Benchmark for C6H8MnO4S2 (P21212)

Volume. Experiment gives 10.44 Å³/atom (294 K, diffraction). Calculations give 9.9 Å³/atom with r²SCAN+rVV10.